First-principles data

## CuRh6Mg5 (C2/m), substitutional Au on the Rh site (AuRh) (next to 2 Cu, 6 Mg and 6 Rh), site fraction 1/12
r2SCAN+rVV10 results
substitution energy: -0.75 eV

## AlCu2Ti (Fm-3m)
r2SCAN+D3(BJ) results
volume: 13.1 Å³ per atom
measured: volume = 13.66 Å³/atom (diffraction)

## Co3PdNi2 (P4/mmm), (101) surface, 9.8 Å film
PBEsol results
surface energy: 2.48 J/m²

## delafossite CuLaO2 (R-3m)
evGW0@PBEsol results
onset of strong absorption (10 per μm): 4.122 eV
reflectance at 589 nm: 13.78 %
refractive index at 589 nm: 2.181
extinction coefficient at 589 nm: 0.000
refractive index at 193 nm: 1.959
extinction coefficient at 193 nm: 0.583

## IrCuGeS4 (Imma), neutral Cu monovacancy (VCu), calculated in a cell of 28 atoms
PBEsol results
computed widest gap near the Fermi level: 0.716 eV
computed gap between filled and empty levels: 0.000 eV

## In3Zr2Sc (Cmmm), (100) facet, thickness t = 4.4 Å
HSE12+SOC results
density of states within about 0.2 eV of the Fermi level: 0.434 states/eV per atom

## ScSrSb (P4/nmm)
HISS results
density of states within about 0.4 eV of the Fermi level: 0.516 states/eV per atom

## TaO2F (Imma), neutral Ta monovacancy (VTa), 32-atom supercell, referenced to the pure elements
SevenNet-0 (machine-learned potential) results
defect formation energy: 14.73 eV

## PoSe3 (Im-3m), (001) facet, thickness t = 11.7 Å
HSE12s results
remark: doubtful
density of states within about 0.2 eV of the Fermi level: 0.419 states/eV per atom

## ZrAg3NaSe4 (P-43m)
r2SCAN results
mean electron mass: 0.30 electron masses

## CuIn6Sb2 (P-62m)
r2SCAN results
density of states within about 0.2 eV of the Fermi level: 0.448 states/eV per atom

## Cs4RhO4 (C2/m)
HISS results
remark: doubtful
hole mass (harmonic mean over directions): 2.302 m_e

## Nb2F5 (Im-3m)
OFR2 results
remark: doubtful: the average over energy may be far from the value at the Fermi level itself, and can even change the other way
density of states within about 0.4 eV of the Fermi level: 0.134 states/eV per atom

## Cs2ZrBr5I (I4mm), Ba substituting for Cs, 1 in 8
r2SCAN+D3(BJ)-ATM results
net spin moment of the cell: 1 μB
largest spin moment on one atom: 0.282 μB

## CrCo5 (C2/m)
MACE-MPA-0 (machine-learned potential) results
volume: 10.8 Å³ per atom

## SrBaSi (Pnma), (100) facet, thickness t = 12.6 Å
HSE06 results
ionization potential: 1.93 eV

## AsP5 (Cm)
LDA results
remark: doubtful: the gap is so narrow that the bands may be inverted
hole mass (harmonic mean over directions): 0.352 m_e

## IrB2 (Pmmn), (001) facet, thickness t = 8.0 Å
PBEsol results
surface energy: 2.70 J/m²

## Ba4SiGe (R-3m), (11-20) surface, 11.1 Å film
rev-vdW-DF2 results
work function: 2.47 eV

## rhombohedral KO3I, (11-20) facet, thickness t = 6.2 Å
PBEsol results
surface energy: 0.19 J/m²

## α-P3N5 (C2/c)
HSE06 results
lattice constant a: 8.123 Å
lattice constant b: 5.864 Å
lattice constant c: 9.171 Å
β of the conventional cell: 115.7 °

## Mg3VRh4 (R-3m), Fe substituting for Rh (next to 7 Mg, 6 Rh and 1 V), 1 in 16
r2SCAN+rVV10 results
density of states within about 0.4 eV of the Fermi level: 0.460 states/eV per atom

## Ir4FeRu (Pmmm), neutral Fe monovacancy (VFe), calculated in a cell of 36 atoms
HSE12s results
density of states within about 0.4 eV of the Fermi level: 0.652 states/eV per atom
spin polarisation near the Fermi level: -3.31 %
net spin moment of the cell: 15.78 μB
largest spin moment on one atom: 3.811 μB

## B-Ta2O5 (C2/c)
HSEsol results
computed smallest direct gap: 4.754 eV
measured: Ta2O5 (Amm2): band gap = 4.0 eV (powder, diffuse reflectance)

## Co5Pd (P-3m1), (10-10) surface, 6.6 Å film
SevenNet-l3i5 (machine-learned potential) results
surface energy: 2.22 J/m²

## Ni6MoHf (P-6m2), substitutional Co on the Ni site (CoNi) (site 1 of 2), site fraction 1/18
MGGAC results
density of states within about 0.4 eV of the Fermi level: 0.725 states/eV per atom

## SnPdRh2 (I4/mmm), (100) facet, thickness t = 6.1 Å
PET-OMAD-S (machine-learned potential) results
surface energy: 1.75 J/m²

## BaMnP2O7 (P-1), neutral P-on-Mn antisite, 44-atom cell
HSE06 results
mean outward shift of the defect site's first shell of neighbours: 0.144 Å
largest shift of a host atom: 0.657 Å

## ZnLiRbSe2 (I-4m2), neutral Zn monovacancy (VZn), calculated in a cell of 25 atoms
HSE06 results
computed gap between filled and empty levels: 0.000 eV
net spin moment of the cell: 1.999 μB
largest spin moment on one atom: 0.195 μB

## SO3 (P2_1/c), substitutional P on the O site (PO) (site 2 of 3), site fraction 1/24
rVV10 results
net spin moment of the cell: 1 μB
largest spin moment on one atom: 0.367 μB

## ordered Sn0.125Ge0.625Si0.25 (I-4)
OFR2 results
energy of formation: 0.03 eV per atom

## ordered W0.25Mo0.75STe (Pmm2), neutral Mo-on-Te antisite (MoTe) (next to 3 Mo), calculated in a cell of 24 atoms
PBEsol+SOC results
net spin moment of the cell: 1.999 μB
largest spin moment on one atom: 1.462 μB
largest orbital moment on one atom, in size: 0.043 μB